First-principles data

## BaNi2Al2 [C2/m]
OFR2 results
computed bandgap energy: 0.00 eV

## Nb₃Ir [Pm-3n], +0.5% isotropic strain within the (001) plane
r²SCAN+SOC results
computed bandgap energy: 0.00 eV
measured: unstrained Nb3Ir (A15, Pm-3n): band gap = 0 eV (a metal, no gap)

## BTe [R-3m]
rVV10 results
computed bandgap energy: 1.24 eV

## Cs₂Ga₂BiAsO [Cm]
r2SCAN meta-GGA results
computed bandgap energy: 0.68 eV

## Ge2BO3Br [P321]
HSE06 hybrid DFT results
computed bandgap energy: 3.90 eV

## AgNCO [P21/m], +1% biaxial strain in the (001) plane
HISS results
computed bandgap energy: 5.15 eV

## RhAg4 [I4/m]
DFT (PBEsol) results
computed bandgap energy: 0.00 eV

## half-Heusler TaFeSb [F-43m], +1.6% biaxial strain in the (111) plane
HSE06 hybrid DFT results
computed bandgap energy: 1.55 eV
measured: unstrained TaFeSb (F-43m): band gap = 0.53 eV (room-temperature FTIR reflectance)

## KHg₂AlS₄ [I222]
RS-DDH results
computed bandgap energy: 3.00 eV

## In₃GaAsSb₃ [Pm]
HSEsol results
computed bandgap energy: 0.00 eV

## Ga5P4Sb [Imm2], +0.5% biaxial strain in the (100) plane
HSE06 hybrid DFT results
computed bandgap energy: 1.33 eV

## tetragonal BiOBr [P4/nmm]
DD-r²SCANH results
computed bandgap energy: 3.52 eV
measured: band gap = 2.8 eV (matlockite (PbFCl type), approximate)

## BaNbNO₂ [P4mm]
DFT (PBEsol) results
computed bandgap energy: 1.00 eV
measured: BaNbNO2 (Pm-3m): optical gap = 1.82 eV (powder, 298 K, absorption onset, UV-Vis reflectance)

## RuAl4 [P-6m2], on the lattice of AgAl4
r2SCAN meta-GGA results
computed bandgap energy: 0.00 eV

## Mg7CdO8 [Pmmm]
DD-r²SCANH results
computed bandgap energy: 6.23 eV

## MgHg3S2Te2 [R3m], -2% biaxial strain in the (0001) plane
HSE06 hybrid DFT results
computed bandgap energy: 0.00 eV

## ZrSnO₄ [I-4m2]
HSE06 hybrid DFT results
computed bandgap energy: 4.94 eV

## WZn2Ag [P4/mmm]
vdW-DF3-opt1 results
computed bandgap energy: 0.00 eV

## Sr2ZrTiO6 [C2/m]
r²SCAN0 results
computed bandgap energy: 5.26 eV

## TiPtAl [P6₃/mmc]
HSE06 hybrid DFT results
computed bandgap energy: 0.00 eV

## BaCa₃O₄ [Cmmm]
r²SCAN+rVV10 results
computed bandgap energy: 3.14 eV

## Cd₂Zn₆S₅Se₃ [P3m1]
DFT (PBEsol) results
computed bandgap energy: 0.78 eV

## Ti₃In₂Al [P4/mmm], with the lattice vectors of Sc₃In₂Al
HSE06 hybrid DFT results
computed bandgap energy: 0.00 eV

## Pb₅S₃Se₂ [C2/m]
PBEsol+SOC results
computed bandgap energy: 0.00 eV

## AgNaSn₂I₆ [R3]
PBEsol+D3(BJ) results
computed bandgap energy: 1.73 eV

## CaLaIrNi [Amm2]
HISS results
computed bandgap energy: 0.00 eV

## TaNb₂N₅ [Cmc2₁]
r²SCAN+SOC results
computed bandgap energy: 1.26 eV

## Lu2In2S [R-3m], on the lattice of Sc2In2S
PBEsol+SOC results
computed bandgap energy: 0.00 eV

## 10H-SiC [P3m1]
GLLB-SC results
computed bandgap energy: 3.35 eV
measured: SiC (α, P63mc): band gap = 2.9 eV (indirect, approximate)

## AlSiCN [P3m1], -2.4% axial strain in the [11-20] direction
DFT-LDA results
computed bandgap energy: 2.94 eV

## Rh₃AsP [I2₁2₁2₁]
WC results
computed bandgap energy: 0.00 eV

## YZrAs₂ [R-3m]
DFT-LDA results
computed bandgap energy: 0.00 eV